TaNi6Cu5 intermetallic in P2/m, monoclinic, (001) surface plane, film 6.1 angstroms in thickness by r2SCAN+rVV10 (remark: doubtful) => density of states N(E) averaged over approximately EF ± 0.2 eV 0.598 states/eV per atom
MgHfNi2Bi2 in I-42d, (110) surface, 8.7 Å film by rev-vdW-DF2 => workfunction 4.15 eV
As1 Ba2 Mg1 Sb1, (100)-cut slab, film thickness ~10 Å, plane indexed on the ordered lattice by LDA => ionization potential 3.74 eV
BeHg3S4 in P-43m by HSE12 => calculated band-gap energy 1.69 eV
CdAlSbTe in R3m, Bi substituting for Te, 1 in 7 by r2SCAN+D3(BJ)-ATM (remark: doubtful) => net magnetic moment of the simulation cell (spin only) 0.500 μB, largest local spin magnetic moment μ_spin 0.104 μB
strontium calcium indium arsenide (Sr2CaIn2As4) in C2/m, monoclinic, (010) surface plane, film 8.5 angstroms in thickness by WC (remark: doubtful: it includes the strain energy of another functional's geometry) => E_surf 0.79 J/m^2
CuI in P-3m1, sheet, 3 layers by v2-sregTM => ionization potential 4.90 eV; vs measured: CuI (F-43m): ionisation energy = 5.2 eV
HfFeAl5 intermetallic in P4/mmm, tetragonal, substitutional Zn on the Fe site (Zn_Fe), 1/4 substitution by HSEsol => density of states N(E) averaged over approximately EF ± 0.4 eV 0.274 states/eV per atom
Ta2Mo5 intermetallic in R-3m, rhombohedral by r2SCAN => density of states N(E) averaged over approximately EF ± 0.4 eV 0.461 states/eV per atom
AgAlO2 in Pna21, (100) surface, 5.3 Å film by HSE06 => E_surf 0.61 J/m^2
HfTi3C2N2 in P4/mmm, neutral Hf-on-Ti antisite (next to 4 C and 2 N), 32-atom cell by r2SCAN => average displacement of first-nearest-neighbor atoms away from the defect site 0.039 Å, maximum host-atom displacement 0.042 Å
Pd3AuIn intermetallic in Cmcm, orthorhombic, (100) surface plane, film 9.2 angstroms in thickness by PET-OMat-S (machine-learned potential) => E_surf 1.04 J/m^2
magnesium cyanamide in R-3m, rhombohedral by LDA => calculated largest gap near EF 3.630 eV, calculated energy gap between occupied and unoccupied states 3.630 eV
Y3PdZn3Si2 in P31m, neutral Pd interstitial, 27-atom cell by PBEsol => density of states N(E) averaged over approximately EF ± 0.4 eV 0.424 states/eV per atom
Cs1 K2 O8 P2 Sc1 in P-3m1, trigonal by r2SCAN => length of lattice vector a 5.508 Å, c 7.860 Å; vs measured: a = 5.484, c = 7.916 Å (293 K, diffraction)
Al1 Ca2 Ga1 O2 Y4 in I4/mmm, tetragonal by PBEsol => atomic volume 20.4 Å³/atom
Co3Ni7 intermetallic in C2/m, monoclinic, neutral vacancy on the Co sublattice (V_Co) (next to 12 Ni), Ni-rich case, periodic cell with 30 atoms by r2SCAN => defect formation enthalpy ΔHf 1.40 eV
Chevrel-phase YMo6Se8 by GFN1-xTB (tight binding) => density of states N(E) averaged over approximately EF ± 0.4 eV 0.873 states/eV per atom
Ge5Si2 in R3m, neutral Ge vacancy (site 3 of 10), 42-atom cell by GFN1-xTB (tight binding) => calculated energy gap between occupied and unoccupied states 0.000 eV
BaLa5Sb6 in C2/m by PBEsol => atomic volume 34.8 Å³/atom
SrPt5 intermetallic in P6/mmm, hexagonal, neutral vacancy on the Pt sublattice (V_Pt) (6-fold site), Sr-rich case, periodic cell with 36 atoms by HSE06 (remark: doubtful: it includes the strain energy of another functional's geometry) => defect formation enthalpy ΔHf 0.48 eV
K2TlCl3 in Immm, (001) surface, 6.7 Å film by HSE06 => ionization potential 5.52 eV
Fr2ZnTe2 in C2/c, As substituting for Te, 1 in 12 by DD-r2SCANH => calculated energy gap between occupied and unoccupied states 2.045 eV, net magnetic moment of the simulation cell (spin only) 1 μB, largest local spin magnetic moment μ_spin 0.366 μB
Sr2MgZnBi4 intermetallic in I-4m2, tetragonal, (100) surface plane, film 9.1 angstroms in thickness by HISS (remark: doubtful: it includes the strain energy of another functional's geometry) => E_surf 0.52 J/m^2